According to r2SCAN+rVV10, hexagonal ordered Ge0.5Si0.5As (No. 194) has a calculated energy gap of 0.2 eV. According to HSE06, orthorhombic K2PtTe2 (No. 71) has a calculated energy gap of 1.5 eV. According to HSE06, monoclinic IrICl2 (No. 12) has a calculated energy gap of 2.3 eV. At the HSE06 level, AcHO (R-3m) shows a calculated energy gap of 4.4 eV. According to DD-RSH-CAM with spin-orbit coupling, hexagonal YCl3 (No. 176) has a calculated energy gap of 6.7 eV. According to r²SCAN, hexagonal Li2IrPt (No. 187) has a calculated energy gap of 0.0 eV. According to HSE06, triclinic In3Sn4P3S4 (No. 1) has a calculated energy gap of 1.3 eV. At the r²SCAN level, TlFeSe2 (I-42d) shows a calculated energy gap of 0.9 eV. In experiments on TlFeSe2 (C2/m), the band gap is 0.68 eV (electrical conductivity vs temperature). According to HSE06, orthorhombic BCN (No. 44) has a calculated energy gap of 1.2 eV. According to PBE, tetragonal LaAgSb2 (No. 129) has a calculated energy gap of 0.0 eV. Experimentally, it has a band gap of 0 eV (a metal, no gap). According to HSE06, rhombohedral SrSnS2 (No. 166) has a calculated energy gap of 1.9 eV. According to HSE06, rhombohedral KSnCl3 (No. 161) has a calculated energy gap of 2.9 eV. At the an optimally tuned hybrid with spin-orbit coupling level, tetragonal HgInAlS4 (No. 82) shows a calculated energy gap of 3.0 eV. At the GW (G0W0@r2SCAN) level, tetragonal CsBrF (No. 139) shows a calculated energy gap of 5.7 eV. According to r2SCAN+rVV10, orthorhombic AgAuS (No. 67) has a calculated energy gap of 0.2 eV. At the DD-r2SCANH with spin-orbit coupling level, rhombohedral Tl4HSCl3 (No. 160) shows a calculated energy gap of 2.6 eV.